crystal & space group & case & method & remark & result & experiment \\
\hline
ferroelectric orthorhombic ZrO$_{2}$ & - & +3% biaxial strain parallel to (100) & PET-MAD-S 1.6+D3(BJ) (machine-learned potential) & - & E$_{strained}$ − E$_{unstrained}$ 26.67 meV atom⁻¹; mean in-plane stress (negative in compression) 12.60 GPa & - \\
ordered Ga$_{0.5}$Al$_{0.5}$As$_{0.5}$Sb$_{0.5}$ & P3m1, No. 156 & - & LDA & - & computed smallest valence-to-conduction band gap at the same k-point 0.280 eV & - \\
ScInN2 & R-3m & +4.5% uniaxial strain along [1-100], other dimensions held & r2SCAN & doubtful: it includes the strain energy of another functional's geometry & E$_{strained}$ − E$_{unstrained}$ 42.55 meV atom⁻¹ & - \\
VLiSe$_{2}$ & R$\bar{3}$m, No. 166 & - & PET-OMat-S (machine-learned potential) & - & C$_{44}$ 28.71 GPa; ν$_{VRH}$ 0.348; polycrystalline longitudinal sound velocity 3.862 km s⁻¹; polycrystalline shear wave velocity 1.867 km s⁻¹; θ$_{D}$ from elastic constants 235.6 K & - \\
KLiTa2O6 & Pmm2 & - & PBE & - & V/N 12.9 Å^3/atom & - \\
FeCoF4 & Cmmm & -2.4% uniaxial strain along [010], other dimensions held & PBE & doubtful & lowest zone-center optical phonon frequency (negative if imaginary) 66.61 cm⁻¹ & - \\
Al$_{2}$GaN$_{3}$ & P3m1, No. 156 & +3% biaxial strain parallel to (0001) & CHGNet 0.3.0 (machine-learned potential) & - & V/N 11.4 Å^3/atom & - \\
Sn2Cu5Te7 & C2 & -2% uniaxial strain along [001] & PBEsol & - & V/N 27.2 Å^3/atom & - \\
B2 NiAl & Pm-3m & - & r2SCAN & - & near-Fermi-level density of states (DOS, window half-width ≈ 0.2 eV) 0.404 states/eV per atom; mean magnitude of the group velocity on the Fermi surface 7.148 10⁵ m/s; ΔE relative to P213 -36.97 meV atom⁻¹ & - \\
ε-HfH$_{2}$ & I4/mmm, No. 139 & - & r2SCAN & - & C$_{13}$ 125.3 GPa; C$_{33}$ 191.6 GPa; C$_{44}$ 40.69 GPa; ν$_{VRH}$ 0.423; polycrystalline longitudinal sound velocity 4.052 km s⁻¹; polycrystalline shear wave velocity 1.481 km s⁻¹ & - \\
HfTi3Si2Ge2 & Pm & at 6 GPa & PBEsol & - & lattice constant a 5.037 Å; b 3.654 Å; c-axis lattice parameter 6.549 Å; ρ$_{calc}$ 7.212 g cm⁻³; average nearest-neighbor distance 2.503 Å; minimum first-shell coordination distance d$_{min}$ of Si 2.445 Å & - \\
Cd$_{2}$AsCl & P3m1, No. 156 & - & PBE & - & lowest zone-center optical phonon frequency (negative if imaginary) 27.21 cm⁻¹ & - \\
Ru$_{2}$LaGe$_{2}$ & I4/mmm, No. 139 & +1% biaxial strain parallel to (110) & PBE & - & near-Fermi-level density of states (DOS, window half-width ≈ 0.2 eV) 0.473 states/eV per atom; E$_{strained}$ − E$_{unstrained}$ 2.663 meV atom⁻¹; mean in-plane stress (negative in compression) 2.139 GPa & - \\
Al$_{3}$YIn$_{4}$N$_{8}$ & Cm, No. 8 & - & LDA & doubtful: it includes the strain energy of another functional's geometry & E$_{form}$ -0.90 eV per atom & - \\
HfPt$_{6}$Si$_{2}$ & P$\bar{6}$, No. 174 & at 9 GPa & PBEsol & - & V/N 14.8 Å^3/atom & - \\
NiSi$_{2}$ & Fm$\bar{3}$m, No. 225 & - & PET-OMAD-S (machine-learned potential) & - & lowest zone-center optical phonon frequency (negative if imaginary) 312.1 cm⁻¹ & - \\
wurtzite ZnS & - & -3.6% uniaxial deformation along [11$\bar{2}$0] & r2SCAN & - & computed smallest valence-to-conduction band gap at the same k-point 2.662 eV & unstrained ZnS (2H, P63mc): band gap = 3.91 eV (2 K, gap at Gamma) \\
AgCa & Cmcm, No. 63 & - & r2SCAN & - & near-Fermi-level density of states (DOS, window half-width ≈ 0.2 eV) 0.563 states/eV per atom; mean magnitude of the group velocity on the Fermi surface 5.855 10⁵ m/s; melting point 921.2 K & melting point = 938 K (Congruent melting point) \\
TiScN$_{2}$ & P4/mmm, No. 123 & - & rSCAN & - & near-Fermi-level density of states (DOS, window half-width ≈ 0.2 eV) 0.279 states/eV per atom; mean magnitude of the group velocity on the Fermi surface 6.748 10⁵ m/s & - \\
NbAlSr$_{2}$O$_{6}$ & P4/mmm, No. 123 & -0.8% biaxial strain parallel to (001) & optB88-vdW & - & V/N 12.2 Å^3/atom & - \\
PbSrTi2O6 & Fm-3m & on the lattice of BaSrTi2O6 & MACE-MPA-0+D3(BJ) (machine-learned potential) & - & lowest zone-center optical phonon frequency (negative if imaginary) -156.5 cm⁻¹ & - \\
BiSbSe3 & R3m & - & r2SCAN & - & computed bandgap energy 0.22 eV & - \\
zinc-blende CuCl & F$\bar{4}$3m, No. 216 & -1.5% biaxial strain parallel to (110) & HSE06 & - & computed smallest valence-to-conduction band gap at the same k-point 2.343 eV & unstrained CuCl (γ, F-43m): band gap = 3.39 eV \\
Ni$_{4}$ZrSrP$_{4}$ & C2/m, No. 12 & - & SevenNet-l3i5 (machine-learned potential) & - & lowest zone-center optical phonon frequency (negative if imaginary) 79.70 cm⁻¹ & - \\
GaSbSeTe$_{2}$ & - & 2D sheet & PBE+D4 & doubtful & conduction band minimum below the vacuum level 4.97 eV & - \\
Cd3HgSe2Te2 & Pmm2 & - & PBE+D3 & - & Voigt–Reuss–Hill shear modulus 11.93 GPa; polycrystalline Young's modulus (Hill) 32.89 GPa; ν$_{VRH}$ 0.378; polycrystalline longitudinal sound velocity 3.157 km s⁻¹; polycrystalline shear wave velocity 1.398 km s⁻¹ & - \\
hcp Rh & P6$_{3}$/mmc, No. 194 & at 1.5 GPa & PET-OMat-S (machine-learned potential) & without LO-TO splitting & maximum zone-center phonon frequency (no LO-TO splitting) 242 cm⁻¹ & - \\
MoLi$_{6}$O$_{6}$ & R$\bar{3}$, No. 148 & - & PBE & - & K$_{0}$ 90 GPa & - \\
ordered Al$_{0.5}$In$_{0.5}$CuO$_{2}$ & P$\bar{3}$m1, No. 164 & - & HSE06 & - & computed smallest valence-to-conduction band gap at the same k-point 3.353 eV & - \\
GeSi4C4Sn & P3m1 & - & MACE-MPA-0 (machine-learned potential) & doubtful: it relaxed to a cell whose proportions differ from the given one's by over 8% & C$_{44}$ 42.84 GPa; ν$_{VRH}$ 0.318; Vickers hardness predicted by an empirical model 8.078 GPa; polycrystalline longitudinal sound velocity 6.788 km s⁻¹; polycrystalline shear wave velocity 3.505 km s⁻¹; θ$_{D}$ from elastic constants 491.7 K & - \\
VSiC$_{2}$ & P6$_{3}$mc, No. 186 & - & r2SCAN & doubtful: it includes the strain energy of another functional's geometry & E$_{form}$ -0.02 eV per atom & - \\
ScNaK$_{2}$F$_{6}$ & P4/mmm, No. 123 & - & LDA & doubtful & directionally averaged hole effective mass (harmonic mean) 8.486 m₀ & - \\